Computed values

Ca4AuGa (P4/mmm) by SG4 → ΔHf -0.4 eV atom⁻¹
Ta2WCN2 (Cm) by HSE06 → density of states N(E) averaged over approximately EF ± 0.2 eV 0.037 states/eV per atom
orthorhombic ZnLi2SiS4 (Pmn2_1, #31) by PBEsol → ΔHf -1.0 eV atom⁻¹
TaAs2 (P6222), at 10 GPa by SevenNet-0 (machine-learned potential) (remark: without LO-TO splitting) → maximum zone-center phonon frequency (no LO-TO splitting) 210 cm^-1 [expt.: TaAs2 (C2/m): highest zone-centre phonon = 286 cm⁻¹ (by Raman scattering, on a single crystal)]
monoclinic HfVSe4 (P2/m, #10) by HSE06+D3(BJ) → compression modulus 45 GPa
Au2AgZn (P4/mmm) by PET-OMat-S (machine-learned potential) → elastic modulus C44 40.18 GPa, polycrystalline Poisson's ratio ν (Hill average) 0.404, aggregate compressional wave velocity VP 3.195 km s⁻¹, vt (polycrystal) 1.284 km s⁻¹, θD^el 168.3 K
tetragonal BaMg3La2 (P4/mmm, #123), -1.5% uniaxial strain along [110] by r2SCAN → cell length a 4.032 Å, unit-cell parameter c 12.68 Å, ρ_calc 3.930 g/cm3, average nearest-neighbour interatomic distance 3.486 Å, shortest Mg–X distance (X in the first shell) 3.420 Å, maximum first-shell Mg–neighbour separation r_max 4.032 Å
tetragonal PtAuSn4 (P4/mmm, #123) by r2SCAN → atomic volume 24 A^3/atom